Calculated properties

## orthorhombic MoW2NbSi8 (Cmmm)
PET-OMat-S (machine-learned potential) results
lowest optical phonon at the zone centre (negative if imaginary): 130.9 cm⁻¹

## tetragonal Au2MgCa (P4/mmm)
MACE-MPA-0 (machine-learned potential) results
volume: 21.0 Å³/atom

## L21 AlFeCo2, biaxially strained by -3% in the (001) plane
rMS-RPBEl results
density of states within about 0.2 eV of the Fermi level: 0.207 states/eV per atom
mean Fermi velocity: 7.322 10⁵ m/s
spin polarisation near the Fermi level: 97.00 %
largest spin moment on one atom: 2.779 μB
experiment: CoFe0.5Al0.5 (Pm-3m): ordered moment 2.68 μB (film, 10 nm, for Fe, 300 K, XMCD sum rules)

## rhombohedral Ga3GdO6 (R3), +2.4% axial strain along [0001] at fixed cross-section
RS-DDH results
magnetic moment: 0.70 μB/atom

## rhombohedral ScYN2 (R3m)
r²SCAN results
volume: 13.0 Å³/atom

## ilmenite-type ZnSnO3 (R-3), +3% biaxial strain in the (0001) plane, other dimensions held
rigid-ion Morse (force field) results
energy relative to the unstrained cell: 23.29 meV/atom
mean in-plane stress, positive in tension: 10.26 GPa

## cubic SnAu4Ag (F-43m)
HSE results
bulk modulus: 105 GPa

## hexagonal LiNaO2 (P-6m2)
MACE-MPA-0 (machine-learned potential) results
remark: doubtful: the cell and its end members may not have kept one structure
energy of mixing from LiO and NaO in the P-6m2 structure: 165.5 meV/atom